Calculated properties

Ga2SrS4 in Fddd, orthorhombic by rVV10 -> volume 24.0 Å3/atom
cubic Laves phase Al2Gd by rVV10 -> volume 20.6 Å3/atom
CuB2O4 in I-42d, tetragonal by revPBE+D3 -> volume 9.0 Å3/atom [expt.: volume = 8.90 Å³/atom (diffraction)]
hübnerite (WMnO4) by r2SCAN0 -> volume 11.4 Å3/atom [expt.: volume = 11.58 Å³/atom (diffraction)]
OsTe2 in Pa-3 by r2SCAN+D4 -> volume 22.1 Å3/atom [expt.: volume = 21.81 Å³/atom (diffraction)]
baghdadite (ZrCa3Si2O9) by revPBE+D3 -> volume 13.1 Å3/atom [expt.: volume = 13.05 Å³/atom (diffraction)]
beta-Na2S2 by vdW-DF2 -> volume 23.0 Å3/atom [expt.: Na2S2 (R-3m): volume = 26.23 Å³/atom (diffraction)]
PtMn in P4/mmm, tetragonal by HSEsol -> volume 14.6 Å3/atom [expt.: volume = 14.66 Å³/atom (diffraction)]